First-principles data

SevenNet-0 (machine-learned potential) gives rutile O2V [P42/mnm, tetragonal] (+1.6% biaxial strain in the (001) plane) an energy relative to the unstrained cell of 2.565 meV/atom and a mean in-plane stress, positive in tension of 1.543 GPa. PET-OMat-S (machine-learned potential) predicts that hcp La [P63/mmc, hexagonal] (-0.8% biaxial strain in the (0001) plane) has an energy relative to the unstrained cell of 0.591 meV/atom and a mean in-plane stress, positive in tension of -0.324 GPa. PET-OMAD-S (machine-learned potential) gives LiLaAg2 [P4/mmm] (-0.8% uniaxial strain along [110]) a volume of 22.9 Å³ per atom. r²SCAN+D4 predicts that wurtzite GaN has a formation energy of -0.72 eV per atom. As measured, it has a formation enthalpy of -37.7 kcal/mol (N2 equilibrium pressure). PBEsol gives Al2AsBN4 [Cm, monoclinic] (at 6 GPa) a volume of 9.2 Å³ per atom. GLLB-SC gives Cs2AgBiBr6 [Fm-3m] (-2.25% uniaxial strain along [111]) a theoretical smallest direct gap of 3.292 eV. Measurements on Cs2AgBiBr6 (Fm-3m) find a smallest direct gap of 2.5 eV (film, optical absorption). r2SCAN gives ordered Ba0.75Ca0.25 [Fm-3m, cubic] a density of 3.189 g/cm³, a mean distance to the nearest neighbour of 4.244 Å, a lattice constant a of 9.801 Å and a shortest distance from Ca to another atom of 4.244 Å. r²SCAN+rVV10 gives simple cubic Bi [Pm-3m, cubic] (at 1 GPa) a volume of 33.4 Å³ per atom. In experiments on Bi (R-3m) at ambient pressure, the volume is 34.99 Å³/atom (4 K, diffraction). r²SCAN+rVV10 predicts that Se3SnTaTe [P3m1, trigonal] (remark: doubtful: it includes the strain energy of another functional's geometry) has a formation energy of -0.41 eV per atom. PW91 predicts that a nanosheet of IMgPZn (+1% uniaxial strain in its plane, at right angles to a shortest lattice vector) (remark: doubtful) has an ionization potential of 3.15 eV. rev-vdW-DF2 predicts that BN [P63/mmc, hexagonal] (started as NiAs type) has an energy relative to the P-6m2 structure of 1765 meV/atom. PBEsol gives ordered Mg0.25Cd0.25Zn0.5S [P3m1, trigonal] (+1% biaxial strain in the (0001) plane) a lattice constant a of 3.950 Å, a lattice constant c of 12.82 Å, a density of 3.794 g/cm³, a mean distance to the nearest neighbour of 2.380 Å, a shortest distance from S to its first shell of neighbours of 2.322 Å and a longest distance from S to its first shell of neighbours of 2.519 Å. PBE predicts that Ag2CoCu5 [P3m1, trigonal] (-2.25% uniaxial strain along [1-100], other dimensions held) has a net magnetic moment of 0.20 μB per atom. Stillinger-Weber (force field) gives ordered HgSe0.75Te0.25 [P3m1, trigonal] an elastic constant C44 of 15.68 GPa, a Poisson's ratio (Hill average) of 0.343, a longitudinal speed of sound in a polycrystal of 2.929 km/s, a transverse speed of sound in a polycrystal of 1.431 km/s and an elastic Debye temperature of 154.9 K. PBE gives ordered Ba0.5Sr0.5TiO3 [Fm-3m, cubic] (+1% biaxial strain in the (110) plane) a volume of 12.9 Å³ per atom. rev-vdW-DF2 gives MoSeTe [P63mc] (+1.5% biaxial strain in the (0001) plane) a lattice constant a of 3.476 Å, a lattice constant c of 13.44 Å, a density of 7.144 g/cm³, a mean distance to the nearest neighbour of 2.623 Å, a shortest distance from Se to its first shell of neighbours of 2.565 Å and a longest distance from Se to its first shell of neighbours of 2.565 Å. PBEsol gives InPrPt4 [F-43m, cubic] (+1.5% biaxial strain in the (001) plane, other dimensions held) a density of states within about 0.2 eV of the Fermi level of 1.755 states/eV per atom, a spin polarisation near the Fermi level of 72.63 %, a largest spin moment on one atom of 1.856 μB, an energy relative to the unstrained cell of 9.353 meV/atom and a mean in-plane stress, positive in tension of 5.351 GPa. PET-OMAD-S (machine-learned potential) predicts that Ge3Ti5 [P63/mcm, hexagonal] has a volume of 15.7 Å³ per atom. When it is measured, the volume is 16.06 Å³/atom (diffraction). PBEsol gives ordered MgZr0.5Ti0.5O3 [P4/mmm, tetragonal] a formation energy of -2.55 eV per atom. LDA gives wurtzite CdSe (-1.5% uniaxial strain along [11-20]) a lowest optical phonon at the zone centre (negative if imaginary) of 30.86 cm⁻¹. mBJ predicts that ordered Mg0.5Cd0.5Se [R3m, rhombohedral] (on the lattice of MgZnSe2) has a theoretical band gap of 2.77 eV. PBE predicts that ordered BaAl2As0.5P1.5 [P21, monoclinic] (-1.5% uniaxial strain along [100]) has a hole mass (harmonic mean over directions) of 0.794 m_e, an energy relative to the unstrained cell of 0.986 meV/atom and a uniaxial stress, positive in tension of -0.799 GPa. PBEsol gives InAlO3 [R3c] (+2% uniaxial strain along [1-100]) a mean transverse strain of -0.586 %. r2SCAN predicts that CoGeNi [P3m1, trigonal] has a density of states within about 0.2 eV of the Fermi level of 0.520 states/eV per atom, a spin polarisation near the Fermi level of -21.45 % and a largest spin moment on one atom of 1.343 μB. GW (G0W0@PBE) predicts that ReO3-type AlF3 (-2% biaxial strain in the (001) plane) has a theoretical smallest direct gap of 13.55 eV. When unstrained AlF3 (R-3c) is measured, the band gap is 11.0 eV (approximate value). PET-MAD-S 1.6 (machine-learned potential) predicts that In4Te3S [Cmmm] (remark: without LO-TO splitting) has a highest zone-center phonon frequency of 300 cm⁻¹. PET-OMat-S (machine-learned potential) predicts that Mn2AuSi [P4/mmm] has an elastic constant C44 of 70.88 GPa and a highest zone-centre vibration of the computed cell of 340.1 cm⁻¹. MACE-MPA-0 (machine-learned potential) predicts that TaW2 [Fmmm, orthorhombic] (-2.4% biaxial strain in the (001) plane) (remark: without LO-TO splitting) has a highest zone-center phonon frequency of 187 cm⁻¹. PBEsol predicts that hcp Mg has a density of 1.795 g/cm³, a mean distance to the nearest neighbour of 3.168 Å, a lattice constant a of 3.169 Å, a lattice constant c of 5.171 Å and a shortest distance from Mg to another atom of 3.168 Å. When Mg (P63/mmc) is measured, the density is 1.74 g/cm³ (HCP, 298 K) and a = 3.209, c = 5.209 Å (hcp, 300 K). LDA predicts that a nanosheet of ordered GaSe0.5S0.5 (remark: doubtful) has an electron affinity of 3.92 eV. PBEsol gives BiCrO3 [R32, rhombohedral] (-1% uniaxial strain along [0001]) a net magnetic moment of 0.60 μB per atom. In the lab, unstrained BiCrO3 (C2/c) shows a saturation moment per atom of 0.01 μB (in a saturating field, approximate weak net moment of antiferromagnet, below 120 K). SCAN predicts that a nanosheet of Bi2PbSe4 has a hole mass (harmonic mean over directions) of 0.302 m_e.